ordered Mg0.5Zn0.5Se [P3m1, No. 156], -2% [0001] uniaxial strain / PBEsol / volume per atom: 24.0 Å³/atom
BiInS2 [R3m, No. 160] / LDA / volume per atom: 24.7 Å³/atom
LiNbRhTl [F-43m, No. 216] / WC / volume per atom: 15.9 Å³/atom
InAl4AsSb4 [R3m], -1.5% uniaxial strain along [11-20] / r2SCAN / volume per atom: 29.0 Å³/atom
Zr2N2O [I4/mmm, No. 139], under biaxial strain of +1.6% in the (001) plane / r2SCAN / volume per atom: 18.1 Å³/atom
AgAlSiS4 [I-4, No. 82] / LDA / volume per atom: 19.8 Å³/atom
SrLuCo4Ge4 [Cmmm] / AM05 / volume per atom: 15.8 Å³/atom
Au3Hg2 [I4/mmm, No. 139] / r2SCAN / volume per atom: 19.1 Å³/atom
Hf4Pt3NiGe4 [R3m] / PBEsol / volume per atom: 18.3 Å³/atom
CO2 [R-3c] / optPBE-vdW / volume per atom: 14.6 Å³/atom [lab value: CO2 (Pa-3): volume 14.82 Å³/atom (150 K, diffraction)]
CdIrF6 [R-3, No. 148] / HISS / volume per atom: 15.3 Å³/atom
B3 beryllium telluride, under biaxial strain of +1% in the (111) plane / TM / volume per atom: 22.3 Å³/atom